[rev-vdW-DF2] YCCl (C2/m): mean atomic volume = 19.7 Å^3/atom
[r²SCAN] PdLi₂S (F4̄3m): mean atomic volume = 13.2 Å^3/atom
[r²SCAN] CrMn4Si2 (Ibam): mean atomic volume = 13.4 Å^3/atom
[rev-vdW-DF2] SrH₂S₄ (P1̄): mean atomic volume = 20.1 Å^3/atom
[r²SCAN] Ba3TiS5 (I4/mcm): mean atomic volume = 27.9 Å^3/atom; vs observed: volume 27.40 Å³/atom (diffraction)
[r²SCAN] Fe3Si (Pm-3m): mean atomic volume = 11.6 Å^3/atom; vs observed: Fe3Si (Fm-3m): volume 11.24 Å³/atom (diffraction)
[r²SCAN] Ru₃Hf (Cmcm): mean atomic volume = 15.8 Å^3/atom
[r²SCAN] Zr₁₁Hf₂₄Bi₂Ge₁₁O₉₆ (P1): mean atomic volume = 11.0 Å^3/atom
[r2SCAN+rVV10] Al₃Li₅Se₆I₂ (I4̄3m): mean atomic volume = 24.5 Å^3/atom
[r²SCAN] Pt2GaSi (Pmn21): mean atomic volume = 15.4 Å^3/atom
[r2SCAN+rVV10] Rh2GaAs (Pmc21): mean atomic volume = 15.1 Å^3/atom
[r²SCAN] SnTa₄Hf₂Sc₄C₈ (P2/m): mean atomic volume = 14.2 Å^3/atom
[r²SCAN] Li3Mg2Ir (R-3m): mean atomic volume = 15.8 Å^3/atom
[HSEsol] TiZrZn₂N₄ (P1): mean atomic volume = 11.2 Å^3/atom
[r2SCAN+rVV10] K₃OBr (Pnma), no spin: mean atomic volume = 27.0 Å^3/atom
[HSE06+D3] CsRbIn2Te4 (I-4): mean atomic volume = 39.2 Å^3/atom